Simulation summary

Task: estimate the DFT (PBEsol) result for tetragonal Cs3Ba7N (#127).
Answer: enthalpy of formation 0.02 eV atom⁻¹

Q: What does r2SCAN+rVV10 give for orthorhombic PbCd2S3 (#31)?
A: The magnetic moment is 0.00 Bohr magnetons per atom.

Task: estimate the r2SCAN meta-GGA result for tetragonal NaTa12Nb4W5TeSe (#129).
Answer: theoretical density 14.05 g/cc, decomposition energy (negative if stable) 48 meV per atom, cohesive energy Ec 7.13 eV atom⁻¹ and DOS at the Fermi level 0.79 per eV per atom

Q: What does r2SCAN meta-GGA give for monoclinic Cs2TiTeS2 (#12)?
A: The volume per atom is 39.5 A^3/atom.

Task: estimate the DFT (PBEsol) result for hexagonal TaNi2Be (#194).
Answer: compression modulus 215 GPa

Task: estimate the r2SCAN meta-GGA result for the (111) surface plane of cubic Pb2Pa2O7 (#227) (remark: perhaps lowered by a distortion).
Answer: surface energy 1.31 J/m^2

Task: estimate the r2SCAN meta-GGA result for tetragonal TiAu2 (#139).
Answer: volume per atom 16.9 A^3/atom
Measurements on TiAu2 (I4/mmm) find a volume of 16.74 Å³/atom (diffraction).

Task: estimate the r2SCAN meta-GGA result for the (011) surface plane of orthorhombic WNiBe (#74) (no spin).
Answer: surface energy 3.08 J/m^2

Task: estimate the HSE06 hybrid DFT result for tetragonal GaBP2 (#122).
Answer: calculated VBM–CBM gap 1.65 eV

Task: estimate the r2SCAN meta-GGA result for K4Li2Ba3Mg3H18 (P-3m1).
Answer: magnetic moment 0.00 Bohr magnetons per atom

Q: What does DFT-LDA give for rhombohedral Yb6Nb13C18 (#148)?
A: The compression modulus is 255 GPa.

Task: estimate the r2SCAN+rVV10 result for the (0001) surface plane of trigonal Cd7PdCl12F6 (#149).
Answer: E_vac − E_VBM (semilocal DFT) 8.08 eV and electron affinity (semilocal DFT) 6.11 eV